DFT results

We ran r²SCAN+U on Mn2MoCl6 in Pnnm and found that its volume is 24.0 Å³/atom.
When BeCoF5 in C2/c is calculated with r²SCAN+U, the volume is 12.3 Å³/atom.
When monoclinic K2TcI6 in P21/c, No. 14 is calculated with r2SCAN meta-GGA, the volume is 40.5 Å³/atom. As measured, it has a volume of 38.60 Å³/atom (diffraction).
When Li2AgBi in F-43m is calculated with DFT (PBE), the volume is 20.0 Å³/atom. In the lab, Li2AgBi (F-43m) shows a volume of 19.10 Å³/atom (diffraction).
When Mn3(BO3)2 in Cc is calculated with r²SCAN+U, the volume is 11.1 Å³/atom. In the lab, Mn3(BO3)2 (Pnnm) shows a volume of 10.35 Å³/atom (diffraction).
We ran r²SCAN+U on rhombohedral Co3V2O8 in R-3m, No. 166 and found that its volume is 11.0 Å³/atom. Experimentally, Co3V2O8 (Cmce) has a volume of 11.07 Å³/atom (diffraction).
When hexagonal CsRuO3 in P63/mmc, No. 194 is calculated with r²SCAN+rVV10, the volume is 18.0 Å³/atom.
When orthorhombic KVF4 in Pnma, No. 62 is calculated with r²SCAN+U, the volume is 15.0 Å³/atom.
When monoclinic CdMn2O3 in Cc, No. 9 is calculated with r²SCAN+U, the volume is 14.3 Å³/atom.
We ran r2SCAN meta-GGA on monoclinic SrCdOsO5 in C2/c, No. 15 and found that its volume is 13.6 Å³/atom.
When AlPO4-34 in R-3 is calculated with r2SCAN meta-GGA, the volume is 22.8 Å³/atom. Experimentally, AlPO4 (P3221) has a volume of 12.88 Å³/atom (298 K, diffraction).
When TaNbN in P31m is calculated with DFT (PBEsol), the volume is 13.2 Å³/atom.
When tetragonal ScFe2B2 in I4/mmm, No. 139 is calculated with DFT (PBE), the volume is 10.4 Å³/atom.
When tetragonal Mg2OsN4 in I-42d, No. 122 is calculated with r2SCAN meta-GGA, the volume is 13.7 Å³/atom.
When tetragonal Pd9In in I4/mmm, No. 139 is calculated with DFT (PBE), the volume is 16.4 Å³/atom.
We ran r2SCAN meta-GGA on NbBeB in P-6m2 and found that its volume is 10.1 Å³/atom.
We ran r2SCAN meta-GGA on monoclinic MgMnS2 in C2/c, No. 15 and found that its volume is 17.5 Å³/atom.
We ran DFT (PBE) on orthorhombic NiB2 in Pmmn, No. 59 and found that its volume is 8.0 Å³/atom.
We ran r2SCAN meta-GGA on monoclinic CaP4 in P21/c, No. 14 and found that its volume is 23.2 Å³/atom.
We ran r²SCAN+rVV10 on chalcopyrite MgGeP2 and found that its volume is 21.9 Å³/atom.
We ran r2SCAN meta-GGA on cubic MnRhPtZn in F-43m, No. 216 and found that its volume is 14.0 Å³/atom.
When monoclinic Cs2Fe2WO7 in C2, No. 5 is calculated with DFT (PBE), the volume is 21.4 Å³/atom.
When triclinic K2Pd3O6 in P-1, No. 2 is calculated with r2SCAN meta-GGA, the volume is 14.2 Å³/atom.
We ran r²SCAN+U on cubic KU2O6 in Fm-3m, No. 225 and found that its volume is 16.8 Å³/atom.